Pt5Ti2Al7 [Cmmm] by PET-OMat-S (machine-learned potential) -> G_Hill 53.69 GPa, VRH-averaged elastic modulus E 144.8 GPa, νH 0.349, longitudinal sound speed in the polycrystalline material 4.817 km/s, S-wave velocity of the polycrystalline material 2.321 km/s, elastic Debye temperature θD 315.0 K
Sr2Mg2ZnCu3Si4 [Cm, No. 8] by PET-OMat-S (machine-learned potential) -> V/N 18.9 A^3/atom
C10H8Cl2F2N2Pt [P-1, No. 2], 1.5 GPa by r2SCAN+D3(BJ) -> a-axis lattice constant 6.456 Å, lattice parameter b 6.900 Å, length of lattice vector c 7.304 Å, mass density 2.893 g/cc, mean NN distance 1.276 Å, minimum distance from Pt to its nearest neighbors 2.003 Å [experimental value: C10H8Cl2F2N2Pt (P-1): a = 6.956, b = 7.019, c = 7.63 Å (150 K, diffraction structure determination, on the paper's own axes)]
Ca2ZnNSb [P21/m, No. 11], (100) biaxial strain, ε = +0.5% by PET-OMAD-S (machine-learned potential) -> V/N 21.4 A^3/atom
Cr3FeAl4 [P4/mmm] by PET-OMat-S (machine-learned potential) (remark: not the ground state) -> V/N 13.4 A^3/atom
Rh4NiCu5 [P3m1, No. 156], (0001) biaxial strain, ε = -0.5% by r2SCAN -> magnetization M 0.15 Bohr magnetons per atom
C15 TaV2 [Fd-3m] by RPA@r2SCAN -> ΔHf -0.10 eV/atom
ErCoC [P42/mmc, No. 131], ε_[100] = +1.6%, uniaxial by HSE06 -> N(E) within ~0.2 eV of EF 0.206 states/eV per atom, degree of spin polarisation around EF 27.87 %, maximum local spin moment 2.973 Bohr magnetons
HgCrF6 [R-3] by HSE06 -> maximum local spin moment 1.942 Bohr magnetons
C10H6Tl2F4N4 [C2/m, No. 12] by rVV10 (remark: doubtful) -> directionally averaged hole effective mass (harmonic mean) 2.449 m₀
HfV3Mg2C2 [P3m1, No. 156] by MS1 (remark: doubtful: it includes the strain energy of another functional's geometry) -> ΔHf -0.25 eV/atom
FePtSi [P63/mmc, No. 194], at the lattice parameters of FeNiSi by PBEsol+SOC -> magnetization M 0.06 Bohr magnetons per atom
Ir5GaAl4 [P4/mmm, No. 123] by r2SCAN -> V/N 13.5 A^3/atom
TiNi2Al5 [P2/m, No. 10] by r2SCAN -> a-axis lattice constant 4.588 Å, lattice parameter b 5.570 Å, length of lattice vector c 4.623 Å, mass density 4.450 g/cc, mean NN distance 2.680 Å, β angle of the conventional unit cell 108.5 deg
Ti2SiGe [C2/m, No. 12], (100) biaxial strain, ε = -0.5% by PBEsol -> N(E) within ~0.2 eV of EF 0.525 states/eV per atom, E_strain 0.379 meV atom⁻¹, direction-averaged in-plane stress σip (positive for tension) -0.777 GPa
Cu3HgTe4 [P-43m, No. 215] by LDA -> V/N 22.4 A^3/atom
NiPtTe10 [C2/m], +1% biaxial strain in the (001) plane by HISS -> N(E) within ~0.4 eV of EF 0.282 states/eV per atom
Zr2CdN [Cmcm], on the lattice of Zr2ZnN by r2SCAN -> calculated VBM–CBM gap 0.00 eV
MgSc2Se4 [I-4, No. 82] by PBEsol0 -> V/N 28.6 A^3/atom
Ag2ZnSiS4 [Pc], +1% uniaxial strain along [001] by PBEsol -> calculated VBM–CBM gap 1.68 eV [experimental value: unstrained Ag2ZnSiS4 (Pc): optical gap = 3.28 eV (at an unstated temperature, by diffuse reflectance spectroscopy)]
Zr3Co3Zn2Hg [Ama2, No. 40], Pm configuration, 67% heteroatomic pairs by MACE-MPA-0 (machine-learned potential) -> V/N 16.3 A^3/atom
Ti2Ag [I4/mmm, No. 139] by r2SCAN+rVV10 (remark: doubtful: it includes the strain energy of another functional's geometry) -> ΔHf -0.06 eV/atom [experimental value: formation enthalpy = -6.901 kJ/mol (powder, direct synthesis calorimetry)]
Ir4SiGe [Pmn21, No. 31] by r2SCAN+rVV10 -> N(E) within ~0.4 eV of EF 0.473 states/eV per atom
Fe2PdNi5 [Pmmm, No. 47] by EAM (force field) (remark: without LO-TO splitting) -> ω_max(Γ) 296 cm⁻¹